CoScSi2 (Cmcm) | DFT (r2SCAN) | crystallographic density Dx 4.50 g/cm3 | energy relative to competing phases 55 meV atom⁻¹ | cohesive energy 5.18 eV atom⁻¹ | electronic density of states at the Fermi level N(EF) 0.45 per eV per atom
cobalt triphosphide (CoP3) (Im-3) | DFT (r2SCAN) | average volume per atom 14.2 Å³/atom [measured: volume = 14.33 Å³/atom (diffraction)]
Rb2Au3 (Immm) | DFT (r2SCAN) | average volume per atom 29.2 Å³/atom [measured: volume = 28.51 Å³/atom (diffraction)]
La2SrSe4 (I-42d) | DFT (r2SCAN) | enthalpy of formation -2.36 eV atom⁻¹
BiAsSe3 (R3m) | rev-vdW-DF2 | net magnetization 0.00 μB per atom
NaGeIrO4 (P4_122) | DFT (r2SCAN) | enthalpy of formation -1.48 eV atom⁻¹
ZrHfS4 (Imma) | hybrid DFT (HSE06) | calculated lowest direct bandgap 1.22 eV
Lu2CaO4 (Fd-3m) | G0W0 with the Bethe-Salpeter equation (from r2SCAN) (remark: estimated for the indirect exciton, with the direct one at 5.62 eV) | calculated Eg^opt (G0W0+BSE) 5.48 eV